formula, space group, case, functional, remark, result, experiment
CdBaOSe, "P63mc, hexagonal", "+1.5% biaxial strain in the (0001) plane, other dimensions held", r²SCAN, -, nearest-neighbor distance averaged over all atoms 2.396 Å; smallest first-neighbour distance of cadmium 2.132 Å; longest Cd bond length in the first coordination shell 2.132 Å, -
δ-Pd2Al3, P-3m1, +2% biaxial strain in the (11-20) plane, r²SCAN, -, calculated E_gap 0.0 eV, -
V2W4CN5, "P3m1, trigonal", on the lattice of Nb4V2CN5, HSE, -, calculated E_gap 0.0 eV, -
NbSiBi, "P4/nmm, tetragonal", -, PBEsol+DMFT, -, maximum long-time d-shell magnetic moment in the paramagnetic phase 0.092 μB; max. d-shell μ_inst 1.731 μB; ratio of the quasiparticle effective mass to the band mass 1.078, -
2H-CuYO2, "P63/mmc, hexagonal", +1% biaxial strain in the (0001) plane, r²SCAN, -, calculated E_g (direct) 2.996 eV, -
Ni3Mg2Si Laves phase, -, -, revTPSS, doubtful: it includes the strain energy of another functional's geometry, ΔE_f -0.5 eV atom⁻¹, -
zinc diphosphide (ZnP2), "P-3m1, trigonal", -, LDA, -, bulk modulus B_0 98 GPa, "ZnP2 (P41212): bulk modulus 63.6 GPa (single crystal, ultrasonic velocities)"
Fe9Ge, "C2/m, monoclinic", -, HSE, -, net spin moment 2.6 Bohr magnetons per atom, -